| crystal | space group | system | theory | remark | result | observed |
|---|---|---|---|---|---|---|
| NbMoCo | I4mm | - | vdW-DF-cx | - | calculated VBM–CBM gap 0.00 eV | - |
| TiFeIr6 | P-6m2 | - | GGA-PBEsol | not the ground state; without LO-TO splitting | highest phonon wavenumber at q = 0 (without LO–TO splitting) 270 cm-1 | - |
| A15 PtV₃ | Pm3̄n | [111] axis strained by -3%, remaining dimensions unchanged | GGA-PBEsol | - | calculated VBM–CBM gap 0.00 eV | unstrained PtV3 (Pm-3n): band gap = 0 eV (a metal, no gap) |
| ZnCaGe | P6₃/mmc | - | r²SCAN+D3(BJ) | - | calculated VBM–CBM gap 0.00 eV | - |
| Pd₈Ru | I4/mmm | - | HSE | - | electronic DOS in a window of about ±0.2 eV centered on the Fermi energy 0.531 states/eV per atom; spin polarization near the Fermi level -69.69 %; max. atomic spin moment m_s 2.857 μB | - |
| Ni₃MnHf₂ | R3̄m | - | PET-OMat-S (machine-learned potential) | - | enthalpy of formation -0.40 eV per atom | - |
| AlGaTl₃Sb₅ | Imm2 | biaxially strained by -1.6% in the (010) plane | r²SCAN | - | atomic volume 33.2 A^3/atom | - |
| InPd₂Te | P6̄m2 | - | WC | - | calculated VBM–CBM gap 0.00 eV | - |
| ordered Cd₀.₇₅Hg₀.₂₅Te | Amm2 | - | r²SCAN | - | atomic volume 35.3 A^3/atom | - |
| Mg₆Si₂NF | Fm3̄m | - | PBEsol+U | - | atomic volume 15.5 A^3/atom | - |
| FeMg₄STe₄ | I4̄ | - | HSE | doubtful | calculated VBM–CBM gap 2.69 eV | - |
| ordered ScTa₀.₅Nb₀.₅O₄ | Pnc2 | biaxially strained by +2.4% in the (001) plane | r²SCAN | - | unit-cell edge length a 5.149 Å; cell length b 4.643 Å; unit-cell edge length c 11.96 Å; density 5.711 g/cc; ⟨d_NN⟩ 1.983 Å; shortest Nb–neighbor distance in the first coordination shell 1.892 Å | - |
| Zn₇Mo | Fm3̄m | - | MACE-MPA-0 (machine-learned potential) | - | atomic volume 14.8 A^3/atom | - |
| TbRu4Au | F-43m | - | GGA-PBEsol | - | net magnetization 0.81 μB per atom | - |
| Li₃SbO₄ | I4/mmm | - | GW (G₀W₀@r²SCAN) | - | calculated lowest direct band-gap energy E_dir 4.572 eV | - |
| VZr₄N₅ | R3̄m | - | PET-OMAD-S (machine-learned potential) | - | lowest optical phonon frequency at Γ (imaginary shown as negative) 111.5 cm-1 | - |